First-principles data

Task: estimate the r2SCAN+SOC result for InGaSc₃N₅ (Imm2).
Answer: calculated E_gap 1.40 eV

Q: What does DFT-HSE06 give for BaMgPH (P63mc) (-3% biaxial strain in the (0001) plane, other dimensions held)?
A: The calculated E_gap is 1.73 eV.

Q: What does DFT (LDA) give for InScS₃ (R3c) (lattice fixed to that of ScBiS₃)?
A: The calculated E_gap is 1.45 eV.

Task: estimate the DFT (LDA) result for BiNb₂Ta₃ (Cmmm).
Answer: calculated E_gap 0.00 eV

Q: What does DFT-r2SCAN give for Cu₃HfSe₄ (P-43m)?
A: The calculated E_gap is 0.00 eV.

Q: What does vdW-DF2 give for Cu₂TeI₅Br (P1)?
A: The calculated E_gap is 0.75 eV.

Task: estimate the HSEsol result for NbGa (Cmcm) (-1.5% biaxial strain in the (010) plane, other dimensions held).
Answer: calculated E_gap 0.00 eV

Q: What does DFT-HSE06 give for AuBaGe₃ (I4mm) (lattice fixed to that of BaIrGe₃)?
A: The calculated E_gap is 0.00 eV.

Task: estimate the DSH result for Zn₃CdSe₃Te (R3m).
Answer: calculated E_gap 1.99 eV

Task: estimate the DFT-HSE06 result for InAl₃P₂AsSb (P1).
Answer: calculated E_gap 1.79 eV

Task: estimate the evGW@r2SCAN result for Zn₂CdMgS₄ (Amm2).
Answer: calculated E_gap 3.69 eV

Task: estimate the DFT (LDA) result for Ba₃OSe₂ (P-3m1).
Answer: calculated E_gap 1.65 eV

Q: What does MN12-SX give for GaBi3SeTe5 (Pm)?
A: The calculated E_gap is 0.59 eV.

Q: What does DFT (LDA) give for Zn₃HgTe₄ (P3m1)?
A: The calculated E_gap is 0.52 eV.

Task: estimate the DFT-HSE06 result for hexagonal-diamond Ge (P63/mmc) (started as lonsdaleite).
Answer: calculated E_gap 0.50 eV

Task: estimate the BLYP result for NiCoIr₂ (C2/m) (+1.5% axial strain along [100] at fixed cross-section).
Answer: calculated E_gap 0.00 eV

Task: estimate the r2SCAN0+SOC result for SnSc₂CaO₆ (R3).
Answer: calculated E_gap 6.41 eV

Q: What does r2SCAN+SOC give for L12 Ni3Sn (Pm-3m) (+1.6% uniaxial strain along [001], other dimensions held)?
A: The calculated E_gap is 0.00 eV.
Measurements on unstrained Ni3Sn (P63/mmc) find a band gap of 0 eV (metallic, no gap).

Task: estimate the DFT-HSE06 result for TaPt2 (Cmcm) (+1.5% uniaxial strain along [100]).
Answer: calculated E_gap 0.00 eV

Task: estimate the TPSS result for Mg₃Ir₂Rh (P4/mmm).
Answer: calculated E_gap 0.00 eV

Q: What does vdW-DF3-opt2 give for TiRh5 (Cmmm) (at 15 GPa)?
A: The calculated E_gap is 0.00 eV.

Task: estimate the DFT-r2SCAN result for HgAgPSe₄ (Pc).
Answer: calculated E_gap 1.26 eV

Q: What does DFT-PBEsol give for CdPd₇ (Fm-3m) (+2.4% axial strain along [110] at fixed cross-section)?
A: The calculated E_gap is 0.00 eV.

Q: What does DFT-HSE06 give for IrCaNaH₆ (F-43m)?
A: The calculated E_gap is 4.81 eV.